Computed values

CRe2SiY [Cmcm] (+1% [001] uniaxial strain) was studied in PBEsol, where its density of states N(E) averaged over approximately EF ± 0.2 eV equals 0.460 states/eV per atom, its E(ε) − E(0) equals 1.084 meV atom⁻¹ and its σ (uniaxial, tension positive) equals 2.355 GPa. cuprite Cu2O was studied in PBE, where its electron effective mass equals 0.93 m_0. Measurements on Cu2O (Pn-3m) find an electron mass of 0.985 m_e (cuprite, time-resolved cyclotron resonance).